Calculated properties

rev-vdW-DF2 predicts that Sb$_{2}$TeSe$_{4}$ [No. 12] (remark: doubtful) has a volume per atom of 31.9 Å³/atom.
r2SCAN predicts that FeNiTi$_{2}$O$_{6}$ [No. 146] has a volume per atom of 10.2 Å³/atom.
r2SCAN gives Rb$_{2}$TiBrCl$_{5}$ [No. 107] a volume per atom of 28.6 Å³/atom.
PBEsol gives Li$_{2}$CdSb [No. 225] a volume per atom of 18.8 Å³/atom.
EAM (force field) gives PtNi3 [I4/mmm] a volume per atom of 11.5 Å³/atom.
HSE06 predicts that Ca$_{2}$ZnO$_{3}$ [No. 36] has a volume per atom of 14.8 Å³/atom.
PBEsol predicts that PdCu3Au [Cm] has a volume per atom of 13.4 Å³/atom.
AM05 predicts that Sr$_{4}$SeTe$_{3}$ [No. 65] has a volume per atom of 35.1 Å³/atom.
SevenNet-0 (machine-learned potential) predicts that NiAgIn2 [Imm2] has a volume per atom of 19.3 Å³/atom.
PBEsol gives SrAuZnSi$_{2}$ [No. 119] a volume per atom of 18.8 Å³/atom.
SevenNet-l3i5 (machine-learned potential) predicts that CaYO$_{2}$Cl [No. 12] has a volume per atom of 19.5 Å³/atom.
PBEsol predicts that MnPt$_{2}$Ni$_{4}$ [No. 2] has a volume per atom of 12.2 Å³/atom.
r2SCAN+D3(BJ) gives Sb$_{2}$Se$_{2}$Te [No. 12] a volume per atom of 28.8 Å³/atom. Experiment gives Sb2Se2Te (R3m) a volume of 28.79 Å³/atom (diffraction).
PBEsol gives Sc4Ru3Co [Fmmm] a volume per atom of 15.5 Å³/atom.
PBEsol predicts that La$_{3}$Pd$_{2}$CuIn$_{3}$ [No. 189] has a volume per atom of 23.0 Å³/atom.
HSE06 predicts that HfAu$_{4}$ [No. 69] has a volume per atom of 18.2 Å³/atom.